| Compound | Space group | System | Method | Remark | Result | expt. |
|---|---|---|---|---|---|---|
| AlCo$_{2}$NiPt$_{2}$ | C2/m | (010)-oriented surface, 7.4 Å thick layer | vdW-DF-cx | - | near-Fermi-level density of states (DOS, window half-width ≈ 0.2 eV) 1.323 states/eV per atom; spin polarization near the Fermi level -62.76 %; max. atomic spin moment m$_{s}$ 1.766 Bohr magnetons | - |
| VIr3 | P63/mmc | (0001) surface, 8.6 Å film | HSE06 | - | near-Fermi-level density of states (DOS, window half-width ≈ 0.2 eV) 0.447 states/eV per atom | - |
| C54 Al$_{2}$Ru | - | Tc-for-Ru substitution, 1 in every 8 substituted | r2SCAN | - | ΔE$_{sub}$ 0.98 eV | - |
| Ca$_{2}$Ge$_{2}$NiRu | P$\bar{4}$m2 | Co-for-Ru substitution, 1 in every 4 substituted | vdW-DF2 | - | near-Fermi-level density of states (DOS, window half-width ≈ 0.4 eV) 0.676 states/eV per atom; spin polarization near the Fermi level 0.84 %; net spin magnetic moment per cell 1.539 Bohr magnetons; max. atomic spin moment m$_{s}$ 1.018 Bohr magnetons | - |
| AuMoZr$_{2}$ | P4/mmm | - | PET-OMAD-S (machine-learned potential) | - | bulk elastic modulus 140 GPa | - |
| AsAu$_{2}$O$_{8}$P | C2 | - | PBEsol | - | formation energy from the elements -1.09 eV/atom | - |
| Ge$_{5}$Si | P31m | Ga-for-Si substitution, 1 in every 6 substituted | MACE-MPA-0 (machine-learned potential) | - | ΔE$_{sub}$ 0.03 eV | - |
| CoFe$_{7}$ | P$\bar{6}$m2 | - | LDA | - | near-Fermi-level density of states (DOS, window half-width ≈ 0.2 eV) 1.299 states/eV per atom | - |
| AsF$_{5}$Fr$_{2}$O | I4mm | (100)-oriented surface, 12.7 Å thick layer | PBEsol | doubtful: the cell isn't fully relaxed | surface energy 0.13 J/m² | - |
| rhombohedral aluminum carbide | - | vanadium-for-Al substitution (4-fold site), 1 in every 36 substituted | MACE-MPA-0 (machine-learned potential) | - | ΔE$_{sub}$ -0.05 eV | - |
| CoGa2Al6 | Immm | (001) surface, 12.4 Å film | HSE06 | doubtful: it includes the strain energy of another functional's geometry | surface energy 0.96 J/m² | - |
| SrFe2PAs | I4mm | - | PBEsol | - | near-Fermi-level density of states (DOS, window half-width ≈ 0.4 eV) 0.652 states/eV per atom | - |
| AlGaMn | P4$_{2}$/mmc | neutral Ga monovacancy, vs. pure elements, 24 atoms/cell | r2SCAN | - | formation energy E$_{f}$ 2.51 eV | - |
| ruthenium | Fm$\bar{3}$m | - | r2SCAN | - | atomic volume 13.6 A^3/atom | Ru (P63/mmc): volume 13.55 Å³/atom (diffraction) |
| SrSiO3 | Pm-3m | neutral F interstitial, 40-atom cell | r2SCAN | - | calculated widest DOS gap near the Fermi level E$_{F}$ 1.896 eV; calculated energy gap between occupied and unoccupied states 1.896 eV | - |
| Ca$_{2}$IrPd$_{3}$Sn$_{4}$ | P$\bar{4}$m2 | Bi-for-Sn substitution (site 1 of 3), 1 in every 16 substituted | PET-OMat-S (machine-learned potential) | - | ΔE$_{sub}$ 0.49 eV | - |
| C$_{5}$TaWZr$_{3}$ | Cm | neutral Zr monovacancy (site 2 of 3), vs. pure elements, 30 atoms/cell | r2SCAN | - | formation energy E$_{f}$ 8.79 eV | - |
| Co$_{2}$Ir$_{3}$W | C2/m | (110)-oriented surface, 10.1 Å thick layer | HSE06 | - | near-Fermi-level density of states (DOS, window half-width ≈ 0.2 eV) 0.415 states/eV per atom; spin polarization near the Fermi level 5.81 %; max. atomic spin moment m$_{s}$ 2.489 Bohr magnetons | - |
| orthorhombic copper germanium selenide | - | Si-for-Se substitution (next to 2 Cu and 2 Ge), 1 in every 15 substituted | r²SCAN+rVV10 | - | near-Fermi-level density of states (DOS, window half-width ≈ 0.4 eV) 0.255 states/eV per atom | - |
| Hf$_{3}$S$_{4}$Se$_{4}$Ti | P$\bar{3}$m1 | Cl-for-S substitution (site 2 of 2), 1 in every 12 substituted | r²SCAN+D3(BJ) | - | a-axis lattice constant 3.636 angstrom; unit-cell edge length c 24.08 angstrom; ⟨d⟩ from the doped site to its 3 NNs 2.689 angstrom; relative change in mean atomic volume -0.064 % | - |
| Rh$_{3}$Ta$_{4}$ | P6/mmm | neutral Ta monovacancy (15-fold site), 28 atoms/cell | AM05 | - | near-Fermi-level density of states (DOS, window half-width ≈ 0.4 eV) 0.741 states/eV per atom | - |
| lithium metathioborate | I$\bar{4}$2d | - | RPA@r²SCAN | - | formation energy from the elements -1.04 eV/atom | - |
| Ca$_{2}$CdI$_{6}$ | C2/m | neutral Ca monovacancy, 27 atoms/cell | HSE06+D3(BJ) | - | calculated widest DOS gap near the Fermi level E$_{F}$ 2.092 eV; calculated energy gap between occupied and unoccupied states 1.118 eV; net spin magnetic moment per cell 2 Bohr magnetons; max. atomic spin moment m$_{s}$ 0.335 Bohr magnetons | - |
| CdHgTe$_{4}$Zn$_{2}$ | I$\bar{4}$ | - | Stillinger-Weber (force field) | - | transverse elastic wave velocity in the polycrystal 1.706 km/s; Θ$_{D}$ (elastic) 181.2 K | - |
| Ba$_{2}$HgSb$_{2}$ | Cmc2$_{1}$ | (100)-oriented surface, 7.3 Å thick layer | HSEsol | doubtful: it includes the strain energy of another functional's geometry | surface energy 0.60 J/m² | - |
| Ag3InTiSe4 | P-43m | - | LDA | - | directionally averaged hole effective mass (harmonic mean) 0.568 m_0 | - |
| SrRuFeO6 | P312 | - | PET-OMat-S (machine-learned potential) | - | second-order elastic constant C$_{44}$ 36.43 GPa; polycrystalline Poisson's ratio ν (Hill average) 0.326; aggregate compressional wave velocity V$_{P}$ 5.469 km/s; transverse elastic wave velocity in the polycrystal 2.779 km/s; Θ$_{D}$ (elastic) 384.5 K | - |
| Ag$_{3}$Cu$_{2}$InSn$_{2}$ | Pm | Cd-for-Ag substitution (next to 2 Ag, 4 Cu, 2 In and 3 Sn), 1 in every 12 substituted | r2SCAN | - | a-axis lattice constant 5.958 angstrom; cell length b 4.398 angstrom; unit-cell edge length c 5.813 angstrom; ⟨d⟩ from the doped site to its 11 NNs 3.013 angstrom; relative change in mean atomic volume 1.380 % | - |
| Cr$_{2}$KO$_{8}$RbSr | R3m | - | PBEsol | - | calculated bandgap energy 2.83 eV | - |
| Be2Si2SbAs3 | C2 | - | r2SCAN | - | threshold energy for strong absorption (10 per micrometer) 2.555 eV; R(589 nm) 34.77 %; real refractive index (589 nm) 3.874; k (589 nm) 0.052; real refractive index (193 nm) 1.502; k (193 nm) 2.817 | - |
| As$_{2}$Nb$_{3}$P$_{2}$Ta | C2 | neutral P monovacancy, 32 atoms/cell | r2SCAN | - | average outward breathing displacement of the defect's nearest neighbours 0.029 angstrom; largest displacement magnitude among host-lattice atoms 0.059 angstrom | - |
| NbMo3Se7Te | P1 | Al substituting for Mo (next to 5 Se and 1 Te), 1 in 6 | HSE06+D3(BJ) | - | near-Fermi-level density of states (DOS, window half-width ≈ 0.4 eV) 0.360 states/eV per atom | - |